Simulation summary

When the scandium gallium oxide ScGa3O6 [R3, no. 146] (+0.75% [11-20] uniaxial strain) is calculated with GFN1-xTB (tight binding), the volume is 10.1 Å³/atom.

When Ba2OI2 [Ibam] is calculated with LDA, the volume is 33.0 Å³/atom.

When LuV2Fe10 [Immm] is calculated with PBE, the volume is 12.7 Å³/atom.

When W5Mo2 [Fmmm] (+0.75% biaxial strain in the (100) plane) is calculated with SevenNet-0 (machine-learned potential), the volume is 16.2 Å³/atom.

When vanadium nitride (VN) [P6_3mc, no. 186] is calculated with PET-MAD-S 1.6 (machine-learned potential), the volume is 10.7 Å³/atom. Experiment gives VN (Fm-3m) a volume of 8.77 Å³/atom (diffraction).

We ran PBE on aluminum antimonate (AlSbO4) [P3_121, no. 152] (at 6 GPa) and found that its volume is 13.3 Å³/atom.

When delta-tungsten mononitride (at 16 GPa) is calculated with PBEsol, the volume is 9.7 Å³/atom. Measurements on WN (P-6m2) at ambient pressure find a volume of 10.23 Å³/atom (diffraction).

We ran GFN1-xTB (tight binding) on 2H-aluminum phosphide (at 8 GPa) and found that its volume is 19.6 Å³/atom.

When the cobalt nickel silicide CoNi3Si8 [R-3m, no. 166] (+2% [100] uniaxial strain) is calculated with GFN1-xTB (tight binding), the volume is 14.6 Å³/atom.

When Hf3Co3Ge2Si [P-6] is calculated with PBEsol, the volume is 14.5 Å³/atom.

When the bismuth titanium oxide BiTiO3 [R3m, no. 160] is calculated with MACE-MPA-0 (machine-learned potential), the volume is 13.1 Å³/atom.

We ran PBE on Hg2STe [R3m] and found that its volume is 31.8 Å³/atom.

When hausmannite (manganese(II,III) oxide) is calculated with PBEsol (remark: not the ground state), the volume is 11.1 Å³/atom. Experiment gives it a volume of 11.25 Å³/atom (295 K, diffraction).

We ran r2SCAN on intermetallic TaTiWMo [Pmmn, no. 59] (-3% [100] uniaxial strain) and found that its volume is 16.2 Å³/atom.

We ran GFN1-xTB (tight binding) on 3C-silver (at 5 GPa) and found that its volume is 18.2 Å³/atom. In the lab, Ag (Fm-3m) at ambient pressure shows a volume of 17.06 Å³/atom (diffraction).

We ran PET-OMat-S (machine-learned potential) on antifluorite magnesium stannide and found that its volume is 26.3 Å³/atom. When it is measured, the volume is 25.73 Å³/atom (diffraction).

We ran PET-OMat-S (machine-learned potential) on ordered Ga0.2Al0.8Sb [Cm, no. 8] (biaxial ε∥ = -1.2%, (100) plane) and found that its volume is 29.7 Å³/atom.

When the tantalum zirconium titanium nitride TaZrTi2N4 [C2/m, no. 12] is calculated with r2SCAN, the volume is 10.4 Å³/atom.

When chromium(III) selenide (Cr2Se3) [R-3, no. 148] is calculated with LDA, the volume is 17.9 Å³/atom. Experimentally, Cr2Se3 (R-3) has a volume of 19.49 Å³/atom (diffraction).

When SrSe2 [I4/mcm] is calculated with WC, the volume is 27.1 Å³/atom.

We ran PBE on the zinc nickel oxide Zn2Ni3O5 [R-3m, no. 166] (AFM, alternating (11-20) planes) and found that its volume is 9.7 Å³/atom.

When the tantalum tungsten titanium carbide Ta4WTiC6 [C2/m, no. 12] (biaxial ε∥ = +1.2%, (100) plane) is calculated with PBE, the volume is 11.1 Å³/atom.

When silica (SiO2) [I4_1/amd, no. 141] is calculated with non-SCC DFTB (tight binding), the volume is 8.2 Å³/atom. When SiO2 (P3221) is measured, the volume is 13.03 Å³/atom (diffraction).

When TiWTaC3 [P3m1] is calculated with PET-OMAD-S (machine-learned potential), the volume is 10.4 Å³/atom.

When intermetallic AuAlGa [F-43m, no. 216] is calculated with PBEsol, the volume is 18.2 Å³/atom.

We ran PET-OMAD-S (machine-learned potential) on PbSnSeTe [R3m] (at 3 GPa) and found that its volume is 28.1 Å³/atom.

When PtPdNi2Si4 [Pm] (-1% biaxial strain in the (100) plane) is calculated with PBE, the volume is 13.5 Å³/atom.

We ran PET-OMat-S (machine-learned potential) on Cu2FeSSe2 [P3m1, no. 156] and found that its volume is 18.6 Å³/atom.

We ran PBE on BaClI [F-43m, no. 216] and found that its volume is 41.8 Å³/atom.

When the titanium molybdenum cobalt silicide TiMo2Co2Si3 [Cmcm, no. 63] is calculated with PET-MAD-S 1.6 (machine-learned potential), the volume is 13.1 Å³/atom.

We ran GFN1-xTB (tight binding) on ordered In0.2Ga0.8As [R3m, no. 160] and found that its volume is 24.3 Å³/atom.

When AuLi2AsTe4 [P-42m] (-2.4% biaxial strain in the (110) plane) is calculated with SevenNet-0 (machine-learned potential), the volume is 30.5 Å³/atom.